Calculated properties

Formula, Symmetry, Case, Method, Remark, Result, expt.
CuMoTi, P4/nmm, -, r²SCAN, -, mass per unit volume 7.927 g/cm³; average nearest-neighbor distance 2.625 Å; unit-cell edge length a 3.139 Å; c-axis length 8.817 Å; mean bond length between the Mo site and its 14 nearest neighbours 2.886 Å, -
Ge₇S₂Se₂Te₃, C2/m, -, r²SCAN, -, mass per unit volume 5.555 g/cm³; average nearest-neighbor distance 2.728 Å; unit-cell edge length a 18.06 Å; length of lattice vector b 4.029 Å; c-axis length 9.838 Å; lattice angle β of the conventional cell 111.6 deg, -
Ta6NiPt3, Amm2, -, HSE06, -, V/N 16.5 Å^3/atom, -
CoB, Pnma, under biaxial strain of -3% in the (010) plane, HSEsol, -, V/N 7.0 Å^3/atom, unstrained CoB (Pnma): volume 7.86 Å³/atom (diffraction)
ordered AgI₀.₇₅Cl₀.₂₅, Pm-3m, -, r²SCAN, -, ε∞ (isotropic average) 5.941; directionally averaged long-wavelength refractive index 2.437; linear birefringence (e-ray index minus o-ray index) 0.000, -
Al₂GaFe₃, P4/mmm, under biaxial strain of -3.6% in the (001) plane, r²SCAN, -, density of states within about 0.2 eV of the Fermi energy 0.615 states/eV per atom; spin polarization P close to the Fermi level -45.84 %; maximum spin magnetic moment on a single atom 2.713 μB; energy difference ΔE with respect to the unstrained lattice 1.784 meV atom⁻¹; mean in-plane normal stress in the tension-positive convention 7.720 GPa, -
In₂SMoO₈, Cmmm, -, MACE-MPA-0 (machine-learned potential), -, incompressibility 171 GPa, -
NbSn3S8, P-3m1, at 2 GPa, mBEEF, -, density of states within about 0.4 eV of the Fermi energy 0.289 states/eV per atom, -
Ti2WIn, P4/mmm, -, WC, -, E_form -0.21 eV atom⁻¹, -
SbGa₃Se₄Te₂, Cm, -, PET-MAD-S 1.6+D3(BJ) (machine-learned potential), -, E_form -0.44 eV atom⁻¹, -
zinc-blende CdTe, F-43m, +1.5% uniaxial strain along [110], RS-DDH, -, calculated minimum direct band gap 1.420 eV, unstrained CdTe (F-43m): band gap 1.47 eV (direct)
Ge2BiGaTe5, Cm, -, r2SCAN0, -, V/N 31.7 Å^3/atom, -
Ca2RuZnO6, I4/m, on the lattice of Sr2RuZnO6, GGA-PBEsol, -, magnetization M 0.20 μB/atom, -
R-Nb₂O₅, C2/m, -1% uniaxial strain parallel to [001], HSE06, -, calculated minimum direct band gap 4.485 eV; energy difference ΔE with respect to the unstrained lattice 0.875 meV atom⁻¹; axial stress under uniaxial loading (tensile positive) -2.117 GPa, "unstrained Nb2O5 (orthorhombic, Pbam): band gap 3.5 eV"
RhNb₃, Fm-3m, -, HISS, -, density of states within about 0.2 eV of the Fermi energy 0.418 states/eV per atom; ⟨vF⟩ 3.696 10⁵ m/s, -
Ag4NiAu, P4/mmm, -, MACE-MPA-0 (machine-learned potential), -, E_form 0.09 eV atom⁻¹, -
calcite CaCO₃, R-3c, under biaxial strain of +0.75% in the (10-10) plane, PET-MAD-S 1.6 (machine-learned potential), -, V/N 12.4 Å^3/atom, "unstrained CaCO3 (R-3c): volume 12.25 Å³/atom (295 K, diffraction)"
ordered Ta₀.₅Nb₀.₅As₂, Cm, +3% uniaxial strain parallel to [001], r²SCAN, -, unit-cell edge length a 9.393 Å; length of lattice vector b 3.401 Å; c-axis length 8.053 Å; mass per unit volume 8.597 g/cm³; average nearest-neighbor distance 2.608 Å; shortest bond length from Ta to its first coordination sphere 2.672 Å, -
Al₃Cu₂, P-3m1, +1% uniaxial strain parallel to [11-20], r²SCAN, -, lowest optical-branch frequency at the BZ center (negative for an imaginary mode) 123.9 cm-1, -
Mg5Co, P4/mmm, -, LDA, -, lowest optical-branch frequency at the BZ center (negative for an imaginary mode) 89.71 cm-1, -
NiCu₃PdSc, R3m, -, HSE06, -, V/N 13.5 Å^3/atom, -
In₆PAs₅, P3m1, -, HSE03, -, calculated band-gap energy 0.40 eV, -
NaGaSnS4, I-4, -, GGA-PBEsol, -, directionally averaged hole effective mass (harmonic mean) 0.993 m0; modulus of rigidity (Hill average) 9.93 GPa; Young's modulus E in the Hill approximation 25.79 GPa; c11 42.37 GPa; c12 12.01 GPa, -
Ta₄Ti₂CN₅, P3m1, -, HSE06, -, density of states within about 0.4 eV of the Fermi energy 0.201 states/eV per atom; spin polarization P close to the Fermi level 26.44 %; maximum spin magnetic moment on a single atom 0.583 μB, -
VTa₂, P4/nmm, -, GGA-PBEsol, -, V/N 16.2 Å^3/atom, -
Ti₃Ta₃N₄, P4mm, -, PET-OMat-S (machine-learned potential), -, lowest optical-branch frequency at the BZ center (negative for an imaginary mode) 61.92 cm-1, -
trigonal Ga₂FeS₄, -, -, r2SCAN+rVV10, -, lowest optical-branch frequency at the BZ center (negative for an imaginary mode) 51.21 cm-1, -
ordered PtSe₁.₂Te₀.₈, P3m1, at 0.5 gigapascals, optB86b-vdW, -, density of states within about 0.4 eV of the Fermi energy 0.344 states/eV per atom, -
Al₂SrS₄, I422, -, GGA-PBEsol, doubtful, directionally averaged hole effective mass (harmonic mean) 1.332 m0, -
Ba2SeTe, R-3m, -, GGA-PBEsol, without LO-TO splitting, ω_max(Γ) 120 cm-1, -
HgAg₂Cl₂Br₂, C2, -, r²SCAN, -, lowest optical-branch frequency at the BZ center (negative for an imaginary mode) 14.51 cm-1, -
Pt₂B, P6₃/mmc, sheared by +3.38% between the [0001] and [11-20] axes, GGA-PBEsol, -, density of states within about 0.2 eV of the Fermi energy 0.579 states/eV per atom; energy difference ΔE with respect to the unstrained lattice -0.149 meV atom⁻¹; shear stress -0.028 GPa, -